Calculated properties

YLaSi₂O₇ (C2, #5)
functional: MACE-MPA-0 (machine-learned potential)
ΔH_f: -3.4 eV atom⁻¹

trigonal Ge₂Sb₂Te₅
functional: HSE06@PBE
calculated minimum direct band gap: 0.490 eV
experiment: optical gap 0.5 eV (hexagonal)

MnP-type NiSi, at a pressure of 2.5 GPa
functional: PET-MAD-S 1.6 (machine-learned potential)
average volume per atom: 12 Å3/atom
experiment: NiSi (Pnma) at ambient pressure: volume 12.10 Å³/atom (diffraction)

ordered HgS₀.₅Te₀.₅ (P3m1, #156), +2% [0001] uniaxial strain, lateral dimensions fixed
functional: Stillinger-Weber (force field)
remark: without LO-TO splitting
highest Γ-point phonon frequency: 323 cm^-1

NaTaO₃ (R3c, #161)
functional: PBEsol
compression modulus: 137 GPa

SiC₃ (Imm2, #44), uniaxial strain ∥ [100]: +1%
functional: GLLB-SC
direction-averaged hole mass m_h (harmonic mean): 0.564 m0

ordered Sb₂S₁.₅Te₁.₅ (P2/m, #10)
functional: r2SCAN+D3(BJ)
average volume per atom: 28 Å3/atom

Mg2Zn3S3Se2 (R3m)
functional: PBEsol
cell length a: 3.935 Å
lattice constant c: 48.78 Å
density: 3.800 g cm⁻³
average distance from each atom to its closest neighbor: 2.379 Å

GdLaBr₆, sheet
functional: HSE06
max. atomic spin moment m_s: 6.864 μ_B

AlN, ε_biax = +0.75% in the (0001) plane
functional: r2SCAN+D3(BJ)
ε_s: 8
experiment: unstrained AlN (wurtzite, P63mc): static permittivity 8.5 (300 K)

KBiHf₂O₆ (Amm2, #38), +4.5% equibiaxial strain in (001), other strain components zero
functional: HSE06@PBE
calculated minimum direct band gap: 4.926 eV

CdBe₅Sb₄ (P4̄2m, #111)
functional: BLYP
remark: doubtful: it includes the strain energy of another functional's geometry
ΔH_f: 0.6 eV atom⁻¹

TiSnSe₄, sheet, under an in-plane biaxial strain of +4.8%
functional: LDA
remark: doubtful
electronic DOS in a window of about ±0.2 eV centered on the Fermi energy: 0.307 states/eV per atom

LaScIn₆ (P4/mmm, #123), ε_biax = +2.4% in the (001) plane
functional: PBEsol
mean in-plane stress (negative in compression): 2.490 GPa

InAlO₃ (R3c, #161), ε_biax = +1.5% in the (0001) plane
functional: SevenNet-0 (machine-learned potential)
E(ε) − E(0): 5.748 meV/atom
mean in-plane stress (negative in compression): 5.724 GPa

NiAs-type MoN (P63/mmc), +1.5% biaxial strain in the (0001) plane
functional: SevenNet-0 (machine-learned potential)
average volume per atom: 10 Å3/atom
experiment: unstrained MoN (P63mc): volume 10.01 Å³/atom (diffraction)

SnO₂ (I4₁/amd, #141), in the TiO₂ lattice
functional: HSE06
calculated minimum direct band gap: 5.726 eV
experiment: SnO2 (P42/mnm): band gap 3.5 eV (n-type electrode)

Co₂NiFe (I4/mmm, #139)
functional: PBEsol
total magnetic moment per atom: 1.6 μB/atom

LaYAl₂O₆ (I4̄2m, #121), +2.4% equibiaxial strain in (001), other strain components zero
functional: PBE
remark: doubtful
direction-averaged hole mass m_h (harmonic mean): 2.499 m0

Ge4SSeTe2 (Pm)
functional: LDA
remark: doubtful: it includes the strain energy of another functional's geometry
ΔH_f: -0.1 eV atom⁻¹

ordered Sn₀.₇₅Ge₀.₂₅O₂ (Pmmm, #47)
functional: rigid-ion Morse (force field)
total energy with respect to the Pmm2-ordered phase: 7.002 meV/atom

HfN (P6₃mc, #186)
functional: PBEsol
electronic DOS in a window of about ±0.2 eV centered on the Fermi energy: 0.675 states/eV per atom
average electron speed at the Fermi level: 4.238 10⁵ m/s

TiVSi₂ (Immm, #71), uniaxial strain ∥ [001]: +1%
functional: PBEsol
average volume per atom: 13 Å3/atom

fluorite CdF2 (Fm-3m)
functional: PBE
remark: without LO-TO splitting
highest Γ-point phonon frequency: 285 cm^-1
experiment: highest zone-centre phonon 315 cm⁻¹ (300 K, Raman scattering)